ordered In₀.₅Ga₀.₅S [R3m, no. 160], (0001) biaxial strain, ε = -1%; PBE+D3(BJ) (remark: without LO-TO splitting); highest-frequency Γ mode without LO–TO splitting: 330 cm⁻¹
ReTe2, sheet, on the lattice of WTe2; DFT-PBE (remark: without LO-TO splitting); highest-frequency Γ mode without LO–TO splitting: 195 cm⁻¹
O3-NaVO₂; DFT-PBEsol (remark: not the ground state; without LO-TO splitting); highest-frequency Γ mode without LO–TO splitting: 552 cm⁻¹
ordered Sn₀.₅Ge₀.₅Pb₃ [P4̄2m, no. 111]; DFT-PBE (remark: without LO-TO splitting); highest-frequency Γ mode without LO–TO splitting: 155 cm⁻¹
B8 baria, (0001) biaxial strain, ε = +1%; DFT-PBE (remark: without LO-TO splitting); highest-frequency Γ mode without LO–TO splitting: 405 cm⁻¹; vs experimental value: unstrained BaO (Fm-3m): highest zone-centre phonon 146 cm⁻¹ (infrared TO mode)
TaIrO₄ [P2₁/c, no. 14]; MACE-MPA-0 (machine-learned potential) (remark: without LO-TO splitting); highest-frequency Γ mode without LO–TO splitting: 678 cm⁻¹
AgIn [C2/m, no. 12], (001) biaxial strain, ε = -2.4%; DFT-r2SCAN (remark: without LO-TO splitting); highest-frequency Γ mode without LO–TO splitting: 158 cm⁻¹
PtNiGe [P3m1]; PET-OMat-S (machine-learned potential) (remark: without LO-TO splitting); highest-frequency Γ mode without LO–TO splitting: 260 cm⁻¹
KLaZr₂O₆ [Amm2, no. 38]; SevenNet-0 (machine-learned potential) (remark: without LO-TO splitting); highest-frequency Γ mode without LO–TO splitting: 732 cm⁻¹
dilithium oxide [Fm3̄m, no. 225], (110) biaxial strain, ε = +2.4%; rigid-ion Morse (force field) (remark: without LO-TO splitting); highest-frequency Γ mode without LO–TO splitting: 541 cm⁻¹; vs experimental value: unstrained Li2O (antifluorite, Fm-3m): highest zone-centre phonon 520 cm⁻¹ (powder, Raman spectroscopy)
W₂CuNiAl₈ [P4/mmm, no. 123]; SevenNet-l3i5 (machine-learned potential) (remark: without LO-TO splitting); highest-frequency Γ mode without LO–TO splitting: 418 cm⁻¹
h-MgO [P63/mmc], at 16 GPa; DFT-PBEsol (remark: without LO-TO splitting); highest-frequency Γ mode without LO–TO splitting: 612 cm⁻¹; vs experimental value: MgO (rocksalt, Fm-3m) at ambient pressure: highest zone-centre phonon 396 cm⁻¹ (single crystal, 300 K, infrared spectroscopic ellipsometry)
Y₂OSe₂ [Pnma, no. 62]; MACE-MPA-0+D3(BJ) (machine-learned potential) (remark: without LO-TO splitting); highest-frequency Γ mode without LO–TO splitting: 471 cm⁻¹
ZrSiC2 [P3m1], +2% biaxial strain in the (0001) plane; MACE-MPA-0 (machine-learned potential) (remark: without LO-TO splitting); highest-frequency Γ mode without LO–TO splitting: 680 cm⁻¹
Heusler MgNi₂In; DFT-PBEsol (remark: without LO-TO splitting); highest-frequency Γ mode without LO–TO splitting: 279 cm⁻¹
AuScZn2 [Fm-3m], on the lattice of AuAgZn2; PET-MAD-S 1.6 (machine-learned potential) (remark: without LO-TO splitting); highest-frequency Γ mode without LO–TO splitting: 266 cm⁻¹
MgIn₂HfO₆ [P3̄m1, no. 164], uniaxial strain ε = +2.25% along [112̄0]; DFT-r2SCAN (remark: without LO-TO splitting); highest-frequency Γ mode without LO–TO splitting: 686 cm⁻¹
1T-platinum disulphide; GFN1-xTB (tight binding) (remark: without LO-TO splitting); highest-frequency Γ mode without LO–TO splitting: 255 cm⁻¹; vs experimental value: PtS2 (P-3m1): highest zone-centre phonon 343 cm⁻¹ (film, Raman)
CsLiCoF₄ [P4/mmm, no. 123]; PET-OMat-S (machine-learned potential) (remark: not the ground state; without LO-TO splitting); highest-frequency Γ mode without LO–TO splitting: 473 cm⁻¹
ScAlPAs [Pmn2₁, no. 31]; PET-OMat-S (machine-learned potential) (remark: without LO-TO splitting); highest-frequency Γ mode without LO–TO splitting: 392 cm⁻¹
ordered AlP₀.₅As₀.₅ [R3m, no. 160]; PW91 (remark: without LO-TO splitting); highest-frequency Γ mode without LO–TO splitting: 409 cm⁻¹
LiRhSc₂ [Fm3̄m, no. 225]; DFT-PBEsol (remark: without LO-TO splitting); highest-frequency Γ mode without LO–TO splitting: 400 cm⁻¹
wurtzite BeS [P63mc], at 20 GPa; DFT-PBEsol (remark: without LO-TO splitting); highest-frequency Γ mode without LO–TO splitting: 732 cm⁻¹
cadmium(II) telluride; AM05 (remark: without LO-TO splitting); highest-frequency Γ mode without LO–TO splitting: 138 cm⁻¹; vs experimental value: highest zone-centre phonon 141 cm⁻¹ (Raman scattering)